r2SCAN gives GaSc₃N₄ [P4/mmm] a volume per atom of 11 Å^3/atom.

PBEsol predicts that orthorhombic BaBr₂ [Pnma] (at p = 2 GPa) (remark: without LO-TO splitting) has a top zone-centre optical mode of 150 cm⁻¹.

LDA gives Ga3AlN3As [P3m1] a volume per atom of 13 Å^3/atom.

RPBE gives GeSc₂Te₄ [Cmme] (remark: doubtful: it includes the strain energy of another functional's geometry) a formation energy of -0.8 eV per atom.

LDA predicts that Sn₂AsI [R-3m] has a lattice parameter a of 4.232 Å, a c-axis lattice parameter of 22.19 Å, a crystal density of 6.357 g cm⁻³, an avg. NN distance rNN of 2.967 Å, a minimum first-shell distance around Sn of 2.855 Å and a distance from Sn to its farthest first-shell neighbor of 2.855 Å.

rigid-ion Morse (force field) predicts that Mg3Zn4O7 [Cm] (Cm order with 48% unlike pairs) has a volume per atom of 12 Å^3/atom.

PBEsol predicts that CuCdPdLa [F-43m] has a DOS near EF (about ±0.2 eV) of 0.534 states/eV per atom and a mean carrier speed at the Fermi energy of 5.546 10⁵ m/s.

r2SCAN gives Sn₂Si₇C [P1] (+2.4% equibiaxial strain in (001), other strain components zero) an avg. NN distance rNN of 2.266 Å, a minimum first-shell distance around Si of 1.930 Å and a distance from Si to its farthest first-shell neighbor of 2.620 Å.

PBEsol gives TiNbSiGe [Pmmm] (at p = 10 GPa) a volume per atom of 15 Å^3/atom.

r2SCAN gives ZrSiC2 [P63mc] a volume per atom of 13 Å^3/atom.

PBEsol predicts that AlIn₂As₃ [I-4m2] has a computed direct gap Eg,dir of 0.266 eV.

GFN1-xTB (tight binding) predicts that wurtzite InN [P63mc] (-0.8% biaxial strain in the (0001) plane) has a volume per atom of 17 Å^3/atom. Measurements on unstrained InN (P63mc) find a volume of 15.39 Å³/atom (diffraction).

revPBE gives Pt₂Fe₅Ru [Cmmm] (strained +2.25% in shear between [100] and [010]) a DOS near EF (about ±0.2 eV) of 1.301 states/eV per atom, an electron spin polarization in an energy window around EF of -14.10 % and a maximum site-projected spin moment of 2.830 μ_B.

SCAN gives L12 Ir₃Ta (ε_biax = +2.25% in the (001) plane) a volume per atom of 15 Å^3/atom. In the lab, unstrained Ir3Ta (Pm-3m) shows a volume of 14.70 Å³/atom (diffraction).

revPBE predicts that BiCsO₂ [C2/c] (remark: doubtful: it includes the strain energy of another functional's geometry) has a formation energy of -1.2 eV per atom.

GW (G₀W₀@PBE) predicts that CsCl-type RbF has a computed direct gap Eg,dir of 9.162 eV. Experiment gives RbF (rock salt, Fm-3m) a band gap of 10.3 eV (mostly low-temperature values).